Computed values

We ran PET-OMat-S (machine-learned potential) on Y<sub>2</sub>Sc<sub>3</sub>N<sub>5</sub> in C2/m and found that its volume is 13 Å³ per atom.

When CrZrF<sub>6</sub> in Fm-3m is calculated with RPBE, the volume is 18 Å³ per atom.

When Zn<sub>2</sub>ZrTiO<sub>6</sub> in C2/m (under biaxial strain of -1% in the (001) plane) is calculated with rigid-ion Morse (force field), the volume is 12 Å³ per atom.

We ran r2SCAN meta-GGA on GaSc3O6 in R3 and found that its volume is 11 Å³ per atom.

We ran DFT (PBE) on Cd<sub>3</sub>HgZn<sub>2</sub>Se<sub>6</sub> in P3m1 and found that its volume is 28 Å³ per atom.

When TaSbO5 in Pm is calculated with MACE-MPA-0 (machine-learned potential) (remark: doubtful), the volume is 14 Å³ per atom.

We ran PET-OMat-S (machine-learned potential) on titanium(IV) oxide-II in Pbcn (under biaxial strain of +1.2% in the (010) plane) and found that its volume is 11 Å³ per atom. Measurements on unstrained TiO2 (P42/mnm) find a volume of 10.38 Å³/atom (diffraction).

When HfTa<sub>2</sub>N<sub>3</sub> in P-3m1 is calculated with r2SCAN meta-GGA, the volume is 11 Å³ per atom.

When hexagonal zinc telluride in P6<sub>3</sub>mc is calculated with Stillinger-Weber (force field), the volume is 28 Å³ per atom. Experimentally, it has a volume of 27.59 Å³/atom (diffraction).

When AgAlTe2 in P-3m1 (+3% biaxial strain in the (0001) plane) is calculated with DFT (PBEsol), the volume is 25 Å³ per atom. Experimentally, unstrained AgAlTe2 (I-42d) has a volume of 29.31 Å³/atom (diffraction).

When ScGe<sub>2</sub>NbO<sub>6</sub> in Amm2 (under biaxial strain of -2% in the (001) plane) is calculated with PET-MAD-S 1.6 (machine-learned potential), the volume is 13 Å³ per atom.

When GeSi7C8 in P3m1 (+1.5% uniaxial strain along [0001]) is calculated with GFN1-xTB (tight binding), the volume is 12 Å³ per atom.

When FeSO4 in Pnma (+3% uniaxial strain along [001]) is calculated with DFT (PBEsol), the volume is 12 Å³ per atom. Experimentally, unstrained FeSO4 (Pnma) has a volume of 11.81 Å³/atom (293 K, diffraction).

We ran DFT-LDA on Al<sub>3</sub>PAsSb in P3m1 (under biaxial strain of -4.5% in the (0001) plane) and found that its volume is 22 Å³ per atom.

We ran rigid-ion Morse (force field) on ZrGeO4 in Cmmm and found that its volume is 11 Å³ per atom. Experimentally, ZrGeO4 (I41/a) has a volume of 10.41 Å³/atom (diffraction).

We ran PET-MAD-S 1.6 (machine-learned potential) on Cd<sub>4</sub>HgTe<sub>5</sub> in P3m1 and found that its volume is 35 Å³ per atom.

We ran DFT-LDA on Cd<sub>2</sub>PF in R-3m (at a pressure of 2.5 GPa) (remark: doubtful) and found that its volume is 15 Å³ per atom.

We ran SevenNet-l3i5+D3(BJ) (machine-learned potential) on La<sub>4</sub>ZrSi<sub>2</sub>O<sub>12</sub> in R-3 (under biaxial strain of -2.4% in the (0001) plane) and found that its volume is 12 Å³ per atom.

When CoNi<sub>4</sub>Si<sub>10</sub> in R-3m (ε_[0001] = +1.5%, uniaxial) is calculated with DFT-LDA, the volume is 13 Å³ per atom.

When CsLiNb<sub>2</sub>S<sub>6</sub> in R32 is calculated with DFT (PBEsol), the volume is 21 Å³ per atom.

When C40 vanadium disilicide (ε_[11-20] = -3%, uniaxial) is calculated with DFT (PBE), the volume is 13 Å³ per atom. Experiment gives unstrained VSi2 (P6422) a volume of 12.82 Å³/atom (diffraction).

We ran DFT (PBEsol) on TaNbN2 in Imm2 (+2.4% biaxial strain in the (001) plane) and found that its volume is 11 Å³ per atom.

We ran SevenNet-l3i5 (machine-learned potential) on zinc blende carborundum (at a pressure of 6 GPa) and found that its volume is 10 Å³ per atom. Experimentally, SiC (F-43m) at ambient pressure has a volume of 10.35 Å³/atom (diffraction).

We ran MACE-MPA-0 (machine-learned potential) on HfZrO4 in Cmmm and found that its volume is 13 Å³ per atom.